{"compound": "Cu4AuCa", "space_group": "F-43m, cubic", "method": "r2SCAN", "density [g/cm3]": 9.175, "mean nearest-neighbor separation [Å]": 2.638, "a-axis lattice constant [Å]": 7.085, "average Au-site bond length (16 nearest neighbors) [Å]": 2.969}
{"compound": "ordered Ga0.5Al0.5P0.5As0.5", "space_group": "R3m, rhombohedral", "system": "under uniaxial strain of -1% in the [0001] direction", "method": "GFN1-xTB (tight binding)", "volume per atom [Å³ per atom]": 22.1}
{"compound": "AlSrO3", "space_group": "Pm-3m, cubic", "system": "under +1.5% shear between [110] and [001]", "method": "r2SCAN", "mean nearest-neighbor separation [Å]": 2.053, "shortest bond length from Al to its first coordination sphere [Å]": 1.899, "d_max from Al to its first coordination shell [Å]": 1.899}
{"compound": "HgNa2Te", "space_group": "Fm-3m, cubic", "method": "PBEsol", "remark": "doubtful", "total (electronic + ionic) dielectric constant": 22.4}
{"compound": "BiCaKI6", "space_group": "P312, trigonal", "method": "HSE06", "calculated E_gap [eV]": 3.65}
{"compound": "ordered Ge0.25Si0.75", "space_group": "P-4m2, tetragonal", "system": "under uniaxial strain of +0.8% in the [100] direction", "method": "HSE06", "calculated E_gap [eV]": 1.01}
{"compound": "TiBi2O5", "space_group": "Cmc21, orthorhombic", "method": "r2SCAN", "calculated lowest direct bandgap [eV]": 3.139}
{"compound": "WMoSi2C4", "space_group": "P3m1", "system": "+2% uniaxial strain along [0001]", "method": "PET-OMat-S (machine-learned potential)", "wavenumber of the lowest-lying optical phonon at the Brillouin zone centre (negative if imaginary) [cm^-1]": 48.99}
{"compound": "GaPd2La", "space_group": "R-3m, rhombohedral", "system": "at the lattice parameters of LaNi2Ga", "method": "AM05", "mean density of states in a window of roughly ±0.2 eV centred on E_F [states/eV per atom]": 0.558, "avg. Fermi velocity v_F [10⁵ m/s]": 5.057}
{"compound": "CuS", "space_group": "Fm-3m", "method": "r2SCAN", "mean density of states in a window of roughly ±0.4 eV centred on E_F [states/eV per atom]": 0.519, "maximum zone-centre vibrational frequency of the computational cell [cm^-1]": 297.7}
{"compound": "ordered In0.5Al0.5As0.5P0.5", "space_group": "P-4m2, tetragonal", "method": "M08-HX", "calculated lowest direct bandgap [eV]": 3.751}
{"compound": "CuNaS", "space_group": "P-6m2, hexagonal", "method": "LDA", "elastic stiffness coefficient c33 [GPa]": 62.48, "elastic stiffness coefficient c44 [GPa]": 14.20, "Voigt-Reuss-Hill Poisson ratio ν_VRH": 0.296, "longitudinal wave speed c_L in a polycrystal [km/s]": 5.023, "transverse elastic wave velocity in the polycrystal [km/s]": 2.703, "Debye temperature (elastic) [K]": 349.3}
{"compound": "SrMgAgSn2", "space_group": "I-4m2", "method": "HSE03", "elastic stiffness coefficient c33 [GPa]": 97.23, "elastic stiffness coefficient c44 [GPa]": 28.50, "Voigt-Reuss-Hill Poisson ratio ν_VRH": 0.266, "longitudinal wave speed c_L in a polycrystal [km/s]": 3.790, "transverse elastic wave velocity in the polycrystal [km/s]": 2.141, "Debye temperature (elastic) [K]": 237.1}
{"compound": "Sn2MgPb2S5", "space_group": "R-3m, rhombohedral", "method": "r2SCAN+SOC", "mean density of states in a window of roughly ±0.2 eV centred on E_F [states/eV per atom]": 0.030}
{"compound": "ordered Na0.75Li0.25HS", "space_group": "P1, triclinic", "method": "LDA", "effective mass of electrons [m0]": 0.41}
{"compound": "GaZn2Ca3", "space_group": "P4/mmm, tetragonal", "system": "(100) biaxial strain, ε = -0.5%", "method": "r2SCAN+SOC", "mean density of states in a window of roughly ±0.2 eV centred on E_F [states/eV per atom]": 0.480, "ΔE vs. the undeformed cell [meV atom⁻¹]": 0.323, "average in-plane stress (tensile positive) [GPa]": -0.333}
{"compound": "IrCsSe2", "space_group": "P-3m1, trigonal", "method": "HSE06", "elastic stiffness coefficient c13 [GPa]": 31.57, "elastic stiffness coefficient c33 [GPa]": 100.2, "elastic stiffness coefficient c44 [GPa]": 27.99, "Voigt-Reuss-Hill Poisson ratio ν_VRH": 0.259, "longitudinal wave speed c_L in a polycrystal [km/s]": 3.778, "transverse elastic wave velocity in the polycrystal [km/s]": 2.155}
{"compound": "Sc3TaO", "space_group": "Pm-3m", "method": "r2SCAN", "a-axis lattice constant [Å]": 4.420, "density [g/cm3]": 6.382, "mean nearest-neighbor separation [Å]": 2.393, "mean bond length at the Ta site for 12-fold coordination [Å]": 3.125}
{"compound": "RuTa3", "space_group": "Fm-3m, cubic", "method": "r2SCAN", "density [g/cm3]": 16.09, "mean nearest-neighbor separation [Å]": 2.784, "a-axis lattice constant [Å]": 6.430, "average Ru-site bond length (8 nearest neighbors) [Å]": 2.784}
{"compound": "PdV3", "space_group": "Pm-3n, cubic", "system": "at the lattice parameters of V3Ni", "method": "LDA", "mean density of states in a window of roughly ±0.2 eV centred on E_F [states/eV per atom]": 1.472}
{"compound": "ZrNiGeSi", "space_group": "Pmn21", "method": "PBEsol", "volume per atom [Å³ per atom]": 14.8}
{"compound": "AlNiPtTi", "space_group": "F-43m, cubic", "method": "HSE06", "E_f [eV per atom]": -0.90}
{"compound": "CuO", "space_group": "P42/mmc, tetragonal", "lab value": "CuO (C2/c): volume = 10.13 Å³/atom (diffraction)", "method": "r2SCAN", "volume per atom [Å³ per atom]": 10.8}
{"compound": "LuYPd4Al2", "space_group": "P-6m2", "method": "PBEsol", "wavenumber of the lowest-lying optical phonon at the Brillouin zone centre (negative if imaginary) [cm^-1]": 77.33, "phonon resistivity ρ_ph perpendicular to c at T = 300 K [μΩ cm]": 12.90, "phonon-limited resistivity along the c axis at 300 K [μΩ cm]": 23.63, "dimensionless electron–phonon coupling λ_el-ph": 0.336, "mean free path l_e of conduction electrons at 300 K [nm]": 8.414}